formula	space group	system	theory	remark	theoretical VBM–CBM gap [eV]	experiment
ordered Sn₀.₅Si₀.₅O₂	#3	-	PBE0@PBE	-	4.73	-
Cr2MnP3	P-3m1	-	SCAN	doubtful	0.00	-
Ge5Se2Te3	R-3m	-	PBEsol+SOC	doubtful: the gap is so narrow that the bands may be crossed or inverted	0.14	-
BaSrZrSnO₆	#216	-	HSE06	-	6.48	-
ordered Sn₀.₅Ge₀.₅S₀.₅Se₀.₅	#26	-	HSE06	-	1.31	-
FePtPd₆	#123	-	BLYP	-	0.00	-
ordered InP₀.₅As₀.₅	#115	-	GW (G0W0 from PBE)	-	0.82	-
In5AlAs6	P3m1	-1.5% biaxial strain in the (0001) plane	LDA	-	0.00	-
WN (tungsten mononitride)	#186	+3% biaxial strain in the (0001) plane	r2SCAN	-	0.00	-
Ga4Al4N5P3	Pm	-	HSE06	doubtful: the step to a band edge, which was taken from another method's bands, may not hold here	0.00	-
WCrTe4	P-6m2	+2.4% biaxial strain in the (0001) plane	rev-vdW-DF2	-	0.00	-
4H-silicon carbide	-	at 4 GPa	GW (G0W0 from PBEsol)	-	3.09	SiC (4H, P63mc) at ambient pressure: band gap = 3.23 eV (indirect)
CsRb3Se6	Cm	-4.5% biaxial strain in the (001) plane, other dimensions held	HSE06@PBE	-	1.26	-
NbCl₂Br₂	#8	at 1.5 GPa	PBE0@PBE	-	2.40	-
trigonal tellurium	-	-	HSE06	-	0.58	band gap = 0.34 eV (hexagonal)
WO₃ (tungsten trioxide)	#63	-	PW91	-	1.55	WO3 (monoclinic, P21/c): band gap = 2.8 eV
Sc4InN5	C2/m	-	HSE03	-	1.59	-
SnGeSeTe	P4mm	+3% uniaxial strain along [100], other dimensions held	PBE0	doubtful: the step to a band edge, which was taken from another method's bands, may not hold here	0.51	-
ordered Sn₀.₅Si₄.₅C	#143	+2% biaxial strain in the (0001) plane, other dimensions held	GFN1-xTB (tight binding)	-	0.70	-
Li₄ScNbN₄	#10	-3% uniaxial strain along [100]	HSE06	-	1.95	-
YSc₂Ga₂N₅	#44	+1.6% uniaxial strain along [001], other dimensions held	r2SCAN	-	1.23	-
β-quartz germanium dioxide	#180	-	HSE06@PBE	-	5.10	GeO2 (rutile, P42/mnm): optical gap = 5.35 eV (direct-allowed transition)
alpha-BeI2	Ibam	+1.6% uniaxial strain along [001]	PBE+D3(BJ)	-	3.80	-
RbCuTaN₂	#115	on the lattice of RbCuVN2	vdW-DF-cx	-	0.00	-
TiTe₂ (titanium ditelluride)	#227	-	LDA	-	0.00	TiTe2 (P-3m1): band gap = 0 eV (metallic, no gap)
InGaP2	P3m1	at 6 GPa	PBEsol	-	0.90	Ga0.5In0.5P (alloy, F-43m) at ambient pressure: band gap = 1.85 eV (direct)
BiSbSeTe₂	#12	C2/m order with 67% unlike pairs	HSE03	doubtful: the step to a band edge, which was taken from another method's bands, may not hold here	0.00	-
HgSe (mercury selenide)	#154	-	LDA	doubtful: it relaxed to a cell whose proportions differ from the given one's by over 8%	0.34	HgSe (F-43m): band gap = 0.0 eV (zero-gap material)
TaWS₃Se	#156	-	TPSS	-	0.00	-
ReWS₂Se₂	#156	-	PBE+D3(BJ)	-	0.00	-
LaYCo₄Au₄As₄	#6	+2% uniaxial strain along [100], other dimensions held	PBEsol	-	0.00	-
AgNiCu₂	#166	-	PBE	-	0.00	-